## Ir3Co5 (Fmm2), biaxially strained by -3.6% in the (100) plane ({11-20} in parent hexagonal indices)
GGA-PBEsol results
length of lattice vector a: 5.365 Å
lattice parameter b: 7.999 Å
c-axis lattice parameter: 8.534 Å

## Ag3In4 (Amm2), substitutional cadmium impurity at the indium site (CdIn) (11-fold site), 6.25% Cd doping
GGA-PBEsol results
length of lattice vector a: 3.379 Å
lattice parameter b: 4.688 Å
c-axis lattice parameter: 18.49 Å
average bond length at the dopant site (11 nearest neighbors): 3.057 Å
change in average atomic volume: -0.614 %

## TiNbRu4Al2 (P4/mmm)
DFT-LDA results
length of lattice vector a: 4.269 Å
c-axis lattice parameter: 6.039 Å

## Li2TaNbO6 (R3), substitutional tungsten impurity at the tantalum site (WTa), 1 of 4 replaced
GGA-PBEsol results
length of lattice vector a: 5.142 Å
c-axis lattice parameter: 13.76 Å
average bond length at the dopant site (6 nearest neighbors): 1.941 Å
change in average atomic volume: -0.100 %

## beta-LaSc3B4O12, substitutional germanium impurity at the boron site (GeB) (site 1 of 2), 12.5% Ge doping
GGA-PBEsol results
length of lattice vector a: 9.923 Å
c-axis lattice parameter: 7.911 Å
average bond length at the dopant site (3 nearest neighbors): 1.763 Å
change in average atomic volume: 1.927 %

## HfTaNbC3 (Imm2)
GGA-PBEsol results
length of lattice vector a: 3.176 Å
lattice parameter b: 4.495 Å
c-axis lattice parameter: 9.531 Å
crystallographic density D_x: 11.92 g/cm3
avg. NN distance r_NN: 2.235 Å
minimum interatomic distance: 2.226 Å

## Cd2HgZnS4 (P3m1), substitutional arsenic impurity at the sulfur site (AsS) (next to 3 Cd and 1 Hg), 25% As doping
GGA-PBEsol results
length of lattice vector a: 3.982 Å
c-axis lattice parameter: 13.91 Å
average bond length at the dopant site (4 nearest neighbors): 2.605 Å
change in average atomic volume: 1.396 %

## Ga2Al3P2As3 (R3m)
GGA-PBEsol results
length of lattice vector a: 3.951 Å
c-axis lattice parameter: 48.36 Å
crystallographic density D_x: 3.863 g/cm3
avg. NN distance r_NN: 2.404 Å
minimum interatomic distance: 2.368 Å

## 1T-platinum ditelluride, substitutional arsenic impurity at the tellurium site (AsTe), 1 of 18 replaced
GGA-PBEsol results
length of lattice vector a: 4.028 Å
c-axis lattice parameter: 5.107 Å
average bond length at the dopant site (3 nearest neighbors): 2.576 Å
change in average atomic volume: -1.507 %

## RhCoAl2 (P4/mmm), substitutional nickel impurity at the cobalt site (NiCo), 12.5% Ni doping
GGA-PBE results
length of lattice vector a: 2.947 Å
c-axis lattice parameter: 5.818 Å
average bond length at the dopant site (8 nearest neighbors): 2.514 Å
change in average atomic volume: 0.288 %

## CoCuAl2 (P4/mmm), substitutional zinc impurity at the aluminum site (ZnAl), 1 of 16 replaced
GGA-PBEsol results
remark: doubtful: the cells may be in different spin or electronic states, so their differences needn't come from the stated change
length of lattice vector a: 2.850 Å
c-axis lattice parameter: 5.934 Å
average bond length at the dopant site (14 nearest neighbors): 2.671 Å
change in average atomic volume: 0.097 %

## orthorhombic GeS (Pnma)
rev-vdW-DF2 results
length of lattice vector a: 10.60 Å
lattice parameter b: 3.688 Å
c-axis lattice parameter: 4.279 Å
crystallographic density D_x: 4.157 g/cm3
avg. NN distance r_NN: 2.458 Å
average spacing between adjacent layers: 5.301 Å
observed: a = 10.47, b = 3.64, c = 4.3 Å (295 K, on the paper's own axes), density = 4.24 g/cm³ (single crystal, 298 K)